DFT results

| formula | functional | result | expt. |
|---|---|---|---|
| B2 AgLa | r2SCAN0 | G_iso 24.6 GPa; polycrystalline Young's modulus E 64.3 GPa; Poisson's ratio of a randomly oriented polycrystal 0.307; single-crystal elastic constant C11 89.0 GPa; single-crystal elastic constant C12 38.8 GPa; single-crystal elastic constant C13 38.8 GPa | C11 = 60.3 GPa (270 K, elastic constant measurement), C12 = 43.2 GPa (270 K, elastic constant measurement) |
| claudetite I (As2O3) | HSE06 | cell length a 4.624 angstrom; b-axis lattice constant 14.187 angstrom; unit-cell parameter c 7.013 angstrom; angle between the a and c axes 127.44 deg | a = 4.546, b = 13.001 Å (X-ray diffraction, on the paper's own axes) |